tetragonal Ag3PS4 (I-42m) | HISS | theoretical minimum direct band gap: 3.124 eV; vs measured: Ag3PS4 (Pmn21): band gap = 2.43 eV (powder, diffuse reflectance)